First-principles data

| Crystal | Space group | Case | Method | Remark | Result | measured |
|---|---|---|---|---|---|---|
| Cu2FeSnS4 | Fmm2 | Bi substituting for Sn, 1 in 4 | DFT (PBE) | doubtful: it includes the strain energy of another functional's geometry | substitution energy E_sub 0.6 eV | - |
| VSe2 | P-3m1 | 2D sheet, 1 layer | DFT-LDA | not the ground state | workfunction 5.3 eV | VSe2 (P-3m1): work function 5 eV (film, 1 layer, 300 K, synchrotron photoemission) |
| Ir3TeSe5 | Cm | - | PET-MAD-S 1.6 (machine-learned potential) | - | mean atomic volume 21 Å3/atom | - |
| BiSbSe3 | R3m | 2D sheet, 1 layer | HSE06 hybrid DFT | doubtful | electron affinity χ 4.9 eV | - |
| TiTaCN | R3m | (11-20) face, 7.7 Å film | r2SCAN meta-GGA | - | surface energy σ 3.2 J/m² | - |
| Co3NiB2 | Fmm2 | - | PET-OMat-S (machine-learned potential) | - | bulk modulus B 260 GPa | - |
| AgAl | Pm | Ga_Al center (site 2 of 4), 1 in 16 | optB88-vdW | doubtful: it includes the strain energy of another functional's geometry | substitution energy E_sub 0.2 eV | - |
| In2SeS | - | Sb substituting for Se in a sheet, 1 in 9 | WC | doubtful | workfunction 5.9 eV | - |
| Al3GaN4 | Pm-3m | - | MACE-MPA-0 (machine-learned potential) | - | mean atomic volume 9 Å3/atom | - |
| Ti5SnN6 | C2/m | neutral Ti vacancy (site 3 of 3), 24-atom cell, from the pure elements | PET-OMat-S (machine-learned potential) | - | defect formation enthalpy ΔH_f 2.3 eV | - |
| ZrWTi2C4 | R-3m | (11-20) face, 6.2 Å film | r2SCAN+rVV10 | - | workfunction 3.7 eV | - |
| AlInB4N6 | Cm | - | PET-MAD-S 1.6 (machine-learned potential) | - | G_H 81.53 GPa; isotropic Young's modulus in the Voigt–Reuss–Hill (VRH) scheme 211.8 GPa; maximum phonon frequency at Γ (simulation cell) 1335 1/cm; formation energy referenced to the Cm phases of AlB2N3 and InB2N3 22.79 meV per atom; ν (Hill average) 0.299; longitudinal wave velocity of the polycrystalline aggregate 8.658 km/s | - |
| NiFe | - | thin film exposing the (101) face, about 8 Å thick, with Mn for the outermost Fe | DFT (PBE) | - | nearest-neighbor distance averaged over all atoms 2.478 Å; distance between the outermost atomic planes 6.375 Å; distance from a substituted site to the nearest host atom in the film 2.519 Å | - |
| Ru2IrNi2Al5 | P4mm | - | DFT-LDA | - | calculated band-gap energy 0.0 eV | - |
| Sc4Ir7Si6 | Im-3m | - | r2SCAN meta-GGA | - | lattice parameter a 8.036 Å | - |
| Sn3S2Se4 | Cm | - | PBE+D3(BJ) | - | formation energy -0.4 eV/atom | - |
| LaYTa2O8 | C2 | neutral Y_Ta center (site 1 of 2), 24-atom cell | RPBE | - | total spin magnetic moment of the cell 2 μB; highest spin moment of any atom 0.534 μB | - |
| cubic Na3SbSe4 | I-43m | neutral Sb-on-Na antisite, 32-atom cell, from the pure elements | PET-MAD-S 1.6+D3(BJ) (machine-learned potential) | - | defect formation enthalpy ΔH_f 3.0 eV | - |
| Ru2Si | Pnma | (001) face, 11.1 Å film | DFT (PBE) | - | calculated band-gap energy 0.0 eV | - |
| Al2SeS | Pmn21 | - | DFT (PBE) | - | calculated lowest direct bandgap 1.800 eV | - |
| TiMoN | Imma | (110) face, 7.4 Å film | DFT (PBEsol) | - | workfunction 3.5 eV | - |
| B4SbP3 | P-43m | neutral P_B center, 32-atom cell, from the pure elements | PBE+D3 | doubtful: it includes the strain energy of another functional's geometry | defect formation enthalpy ΔH_f 2.6 eV | - |
| Sn2STe | Cm | (010) face, 8.5 Å film | DFT (PBEsol) | - | VBM depth below vacuum 4.6 eV | - |
| Cs2Rb | Fmmm | (010) face, 7.5 Å film | DFT (PBE) | - | workfunction 2.1 eV | - |